First-principles data

With SG4, we obtain for tetragonal Al4BaGeSi2 (P4/mmm) a DOS within ~0.2 eV of EF of 0.444 states/eV per atom.

Calculations on Rb3WO3F3 (R3) with optB88-vdW yield a heat of formation of -2.88 eV atom⁻¹.

In the lab, unstrained Li2O (Fm-3m) shows a volume of 8.23 Å³/atom (diffraction). Calculations on tetragonal Li2O (P4_2/mnm) (+2% biaxial strain in the (001) plane) with PET-OMAD-S (machine-learned potential) yield a mean atomic volume of 9.6 Å³ per atom.

With LDA, we obtain for trigonal HgS2Zn (P3m1) a computed band gap Eg of 0.16 eV.

With optB88-vdW, we obtain for orthorhombic HgNZr2 (Cmcm) a computed band gap Eg of 0.00 eV.

Calculations on tetragonal Cu2FeInSe4 (I-42m) with r²SCAN yield a heat of formation of -0.43 eV atom⁻¹.

With MS-PBEl, we obtain for La6Te4SO (C2/m) a mean atomic volume of 29.2 Å³ per atom.

Calculations on CaSn2N2 (R-3m) with r2SCAN+D3(BJ) yield an effective mass of electrons of 1.14 m₀.

Calculations on chalcopyrite BeSiAs2 (I-42d) with PBEsol yield a C44 of 71.41 GPa, a highest Γ-point phonon frequency of the simulation cell of 558.6 1/cm, a Poisson's ratio (Hill) of 0.213, an aggregate compressional wave velocity VP of 6.226 km/s, an aggregate shear-wave velocity VS of 3.759 km/s and a Debye temperature (elastic) of 465.1 K.

Calculations on CN (Pnnm) (+0.5% uniaxial strain along [010]) with B3LYP yield a softest optical mode frequency at q = 0 (negative if unstable) of 290.3 1/cm.

When Ba2LaO6Ru (P-1) is measured, the ordered moment is 1.96 μB (powder, for Ru, neutron diffraction). Calculations on triclinic Ba2LaO6Ru (P-1) with B3PW91 (remark: not the ground state) yield a maximum site-projected spin moment of 2.146 μB.

With PBEsol, we obtain for trigonal Mo4Nb2W3 (P-3m1) (+0.5% biaxial strain in the (0001) plane) a softest optical mode frequency at q = 0 (negative if unstable) of 117.9 1/cm.

Calculations on PtN2O2 (R-3m) (at 2 GPa) with CAM-B3LYP+SOC yield a computed lowest direct bandgap of 7.400 eV.

Measurements on TaTe4 (P4cc) find a volume of 28.89 Å³/atom (diffraction). Calculations on tetragonal TaTe4 (P4/mcc) with HSE06 yield a mean atomic volume of 29.5 Å³ per atom.

With PET-MAD-S 1.6+D3(BJ) (machine-learned potential), we obtain for tetragonal Ba2F6Mg (I4/mmm) a C44 of 41.23 GPa, a Poisson's ratio (Hill) of 0.258, an aggregate compressional wave velocity VP of 4.860 km/s, an aggregate shear-wave velocity VS of 2.776 km/s and a Debye temperature (elastic) of 376.2 K.

With rVV10, we obtain for monoclinic CaClI (C2/m) (remark: doubtful) a hole effective mass (harmonic mean over directions) of 1.017 m₀.

Experiment gives CoHf (Pm-3m) a formation enthalpy of -95 kJ/mol (experimental value quoted from Guo and Kleppa). Calculations on B2 CoHf with LAK (remark: not the ground state) yield a heat of formation of -0.41 eV atom⁻¹.

With rVV10, we obtain for monoclinic BrS2Sb2ScSe2 (C2/m) (+2% uniaxial strain along [010], other dimensions held) a strain energy per atom of 3.004 meV per atom and a uniaxial stress (tension positive) of 1.830 GPa.

Calculations on FeCu4S4 (I-42m) (+1% uniaxial strain along [001]) with PBEsol yield a mean atomic volume of 16.1 Å³ per atom.

With PBEsol, we obtain for monoclinic BiClI2Zn3 (Pm) a mean atomic volume of 32.1 Å³ per atom.

With MACE-MPA-0 (machine-learned potential), we obtain for monoclinic As3Ge2Mg2P (C2) a bulk modulus B0 of 59 GPa.

Calculations on monoclinic Hg2SSe4TeZn4 (C2) (+3.6% shear strain between [100] and [010]) with PBEsol+D3(BJ) yield a computed lowest direct bandgap of 0.209 eV.

Calculations on monoclinic Mg2SrZn2 (C2/m) with WC yield a mean atomic volume of 23.9 Å³ per atom.

With PBEsol+SOC, we obtain for trigonal AcCuO6S (P312) a total magnetic moment per atom of 0.22 Bohr magnetons per atom.

With PBEsol, we obtain for tetragonal NbTa3W2 (P4/mmm) a DOS within ~0.2 eV of EF of 0.930 states/eV per atom, a VRH shear modulus G of 65.08 GPa, an aggregate Young's modulus Y (VRH) of 178.6 GPa, a C11 of 340.5 GPa, a C12 of 188.4 GPa and a C13 of 178.5 GPa.

Calculations on trigonal BiK3O9Ta2 (P-3m1) (+2.25% biaxial strain in the (0001) plane) with HSE06 yield a computed band gap Eg of 2.75 eV.

With r²SCAN, we obtain for rhombohedral AgSc3Se8Y2 (R3m) a softest optical mode frequency at q = 0 (negative if unstable) of 57.92 1/cm.

Calculations on Ga3AlP2Sb2 (P3m1) (+2% uniaxial strain along [11-20]) with HSE06 yield a mean atomic volume of 24.9 Å³ per atom.

With r²SCAN, we obtain for orthorhombic Br3CaK (Cmcm) (remark: without LO-TO splitting) a top zone-centre optical mode of 221 1/cm.

Calculations on cubic Ta3W5 (Im-3m) with PET-OMAD-S (machine-learned potential) yield a mean atomic volume of 16.3 Å³ per atom.

With MACE-MPA-0 (machine-learned potential), we obtain for Ti2PdNiZn2In2 (P-4m2) (on the lattice of Zr2PdNiZn2In2) a softest optical mode frequency at q = 0 (negative if unstable) of -34.28 1/cm.

With AM05, we obtain for tetragonal Au2NiO2Se2Sr2 (I4/mmm) a computed band gap Eg of 0.00 eV.